Calculated properties

HgAlS2 [Amm2] / r2SCAN+rVV10 / lowest zone-center optical phonon frequency -17 cm^-1 / maximum phonon frequency ω_max at Γ (with NAC) 513 cm^-1
PbO [R3m, no. 160] / r²SCAN / effective mass of electrons 0.27 mₑ
RbKO [P4/nmm, no. 129] / r²SCAN / calculated bandgap 2.5 eV
beta-Mg3As2 [P-3m1], start: r²SCAN / G0W0 from r2SCAN / min. E_g^dir (G0W0, r2SCAN start) 2.11 eV / minimum direct gap minus fundamental gap from G0W0 on top of r2SCAN 0.14 eV [expt.: Mg3As2 (cubic, Ia-3): band gap = 2.6 eV]
Ca3Zn6Ga5 [Immm, no. 71] / PBEsol, at 300 K with vibrations / PBEsol volume at 300 K including vibrational effects 18.40 Å³/atom
BaHgF4 [R-3m, no. 166] / r²SCAN / formation energy per atom -2.9 eV/atom
NbSbSeS [P3m1, no. 156] / DFT-LDA / volume per atom 21 Å³/atom
Sc2Ge2O7 [C2/c, no. 15] / r²SCAN / static dielectric constant κ 18
Tl3NbS4 [I-43m, no. 217] / r2SCAN+rVV10 / volume per atom 28 Å³/atom
MgCr4SiB4 [Cmmm] / r²SCAN / ρ_calc 5.33 g/cc / formation energy with respect to competing phases 149 meV/atom / atomization energy per atom 4.73 eV/atom / D(E_F) 0.33 per eV per atom
PbBrF [P-6m2, no. 187] / r²SCAN / magnetic moment 0.0 Bohr magnetons per atom
CaYS2 [R-3m] / r²SCAN / magnetic moment 0.0 Bohr magnetons per atom
NbCuBe4 [F-43m, no. 216] / r²SCAN / magnetic moment 0.0 Bohr magnetons per atom
Lu3Sn2Ge3 [Cmcm, no. 63] / r2SCAN+rVV10 / majority-minus-minority spin polarisation of the current 0.0 % / root-mean-square band velocity at E_F 5.48 10⁵ m/s / smallest principal plasma frequency 1.70 eV / product of bulk resistivity and electron mean free path 20.7 10⁻¹⁶ Ω m² / best-axis ρλ product 11.6 10⁻¹⁶ Ω m² / highest ρλ among the transport axes 72.3 10⁻¹⁶ Ω m²
α-Ca(BH4)2 [Fddd, no. 70] / r²SCAN / magnetic moment 0.0 Bohr magnetons per atom
Sr3SiO [Pnma], temperature: 300 / Boltzmann equation in PET-MAD, on a structure that the potential relaxed and DFT didn't / mean phonon thermal conductivity κ_ph at 300 K from the Peierls-Boltzmann equation with a learned interatomic potential 2.83 W/mK / highest principal lattice thermal conductivity at 300 K from the Peierls–Boltzmann equation with a machine-learned force field 3.16 W/mK / lowest principal lattice thermal conductivity (LTC) at 300 K from a phonon BTE calculation with a machine learning potential (MLP) 2.61 W/mK / highest-to-lowest directional ratio of lattice thermal conductivity κ_l at 300 K obtained by solving the BTE with a machine learning potential (MLP) 1.21 / mean lattice contribution to the thermal conductivity at 300 K with all elements monoisotopic (Boltzmann equation, machine-learnt potential) 2.84 W/mK / mean relative phonon linewidth at 300 K (BTE, machine-learning potential) 2.6 %
Cu2HgF8 [I422, no. 97] / r2SCAN+rVV10 / volume per atom 13 Å³/atom
Na2VO(P2O7) [P4bm, no. 100] / r2SCAN+U / maximum local magnetic moment 0.71 μ_B / saturation magnetisation μ_0M_s 0.00 T / energy of the lowest non-ferromagnetic order relative to the ferromagnetic state -1 meV per magnetic atom
PtTlBi [F-43m, no. 216], wavelength: 633, thickness: 10 / PBEsol, from the optical spectrum / ħω_p (Drude) 6.11 eV
AlOBr [Pmmn, no. 59] / r²SCAN / ρ_calc 3.99 g/cc / formation energy with respect to competing phases 49 meV/atom / atomization energy per atom 4.93 eV/atom
Ba2CeZrO6 [C2/m] / DD-r2SCANH with spin-orbit coupling / calculated bandgap 4.8 eV
Ga2AlN3 [Cmc21, no. 36] / a calculation of effective masses (r2SCAN on HSE06's structure, without spin-orbit coupling) / effective hole mass m_h* along the direction of smallest mass 1.18 mₑ / effective hole mass m_h* along the direction of largest mass 2.03 mₑ / separation ΔE between the top valence band and the next lower band at the hole band edge 0.02 eV / minimum vertical separation between the two lowest conduction bands near the CBM (r2SCAN) 2.27 eV / smallest energy separation to the next band among states near the valence band maximum 0.00 eV
TlInSe2 [R3m] / HSE / calculated lowest direct bandgap 1.21 eV [expt.: TlInSe2 (TlSe type, I4/mcm): smallest direct gap = 1.36 eV (single crystal, forbidden direct transition, extrapolated to zero pressure, optical absorption)]
NbVO2(PO4)2 [P4/n, no. 85] / r2SCAN+rVV10 / ρ_calc 3.84 g/cc / formation energy with respect to competing phases 15 meV/atom / atomization energy per atom 5.97 eV/atom
Pb2GeF8 [C2/m, no. 12] / r2SCAN, of the electrons alone, at long wavelengths / real part of the refractive index 1.635 / birefringence 0.046
KSrNi2N2 [Pmmm, no. 47], wavelength: 633, thickness: 10 / r2SCAN+rVV10 / CIELAB yellow-blue coordinate b* 0.00 / chroma 0.00 / solar absorptance α_s (flat surface) 58 % / light transmittance τ_v for a 10-nm-thick layer 83 % / width of the energy window where the principal components of Re ε differ in sign 2.78 eV
InSn7 [P-43m, no. 215] / r²SCAN / magnetic moment 0.0 Bohr magnetons per atom
BiI3 [C2/m] / r2SCAN+rVV10 / ρ_calc 5.65 g/cc / formation energy with respect to competing phases 39 meV/atom / atomization energy per atom 2.20 eV/atom [expt.: BiI3 (R-3): density = 5.778 g/cm³ (293 K), cohesive energy = 1.62 eV per atom (heats of formation)]
LuZn2Al [Fm-3m] / GGA-PBE / ρ_calc 7.74 g/cc / formation energy with respect to competing phases 98 meV/atom / atomization energy per atom 2.71 eV/atom / D(E_F) 0.16 per eV per atom
AgScS2 [R-3m] / HSE / calculated bandgap 2.4 eV
La10Dy2Al3Sn [P4/mmm, no. 123] / anisotropic Eliashberg theory in r2SCAN / anisotropic Migdal–Eliashberg critical temperature T_c calculated with r²SCAN 10.2 K
GeO2 [I-42d, no. 122] / HSE / calculated lowest direct bandgap 6.05 eV [expt.: GeO2 (rutile, P42/mnm): band gap = 4.68 eV (10 K, optical absorption)]